First-principles data

DFT-r2SCAN predicts that TiCuB (R3m) has a theoretical band gap of 0.00 eV.

DFT-PBEsol gives Y<sub>3</sub>C<sub>2</sub> (R-3m) (pressurized to 0.5 GPa) a volume of 20.4 Å³/atom.

MS-PBEl gives PtIrCa<sub>2</sub>O<sub>6</sub> (P-3m1) a density of states within about 0.2 eV of the Fermi level of 0.610 states/eV per atom.

HSE12s+SOC predicts that Tl<sub>6</sub>Pd (P4/mmm) (same cell size and shape as PdIn<sub>6</sub>) has a theoretical band gap of 0.00 eV.

DFT (LDA) predicts that GaLi<sub>3</sub> (Fm-3m) has a density of states within about 0.2 eV of the Fermi level of 0.397 states/eV per atom and a mean Fermi velocity of 8.081 10⁵ m/s.

DFT (LDA) predicts that Al<sub>15</sub>AgNi<sub>2</sub>Mo<sub>3</sub> (Cm) has a theoretical band gap of 0.00 eV.

EAM (force field) predicts that Al<sub>3</sub>CoAg<sub>2</sub> (P3m1) (remark: doubtful: it relaxed to a cell whose proportions differ from the given one's by over 8%) has an elastic constant C44 of 24.72 GPa, a Poisson's ratio (Hill average) of 0.357, a longitudinal speed of sound in a polycrystal of 4.987 km/s, a transverse speed of sound in a polycrystal of 2.349 km/s and an elastic Debye temperature of 313.2 K.

rVV10 predicts that In<sub>2</sub>PdRh (P4/mmm) (67% unlike-species pairs, P4/mmm ordering) has a formation energy of -0.39 eV/atom.

DFT-PBEsol gives Au<sub>3</sub>Ag<sub>3</sub>O<sub>4</sub> (R-3m) (+3.6% [0001] uniaxial strain) a density of states within about 0.2 eV of the Fermi level of 0.715 states/eV per atom, an energy relative to the unstrained cell of 3.254 meV/atom and a uniaxial stress, positive in tension of 1.904 GPa.

DFT-r2SCAN predicts that Hf<sub>2</sub>CaSrO<sub>6</sub> (P4/mmm) has a mean electron effective mass of 0.50 m_e.

Measurements on La2WO6 (Pmn21) find a volume of 15.04 Å³/atom (298 K, diffraction). PET-OMat-S (machine-learned potential) gives La2WO6 (C2/m) a volume of 15.0 Å³/atom.

DFT-r2SCAN predicts that IrCrHf<sub>2</sub> (P4/mmm) has a formation energy of -0.48 eV/atom.